formula; space group; method; calculated bandgap [eV]; expt.
AgIn2Te3I; Cm, monoclinic; HSE06; 1.27; -
chalcopyrite magnesium silicon nitride; -; r2SCAN; 4.05; MgSiN2 (wurtzite-type superstructure, orthorhombic, Pna21): band gap = 5.6 eV (powder, X-ray absorption and emission spectroscopy)
ScInS2; R-3m, rhombohedral; DD-r2SCANH with spin-orbit coupling; 0.97; -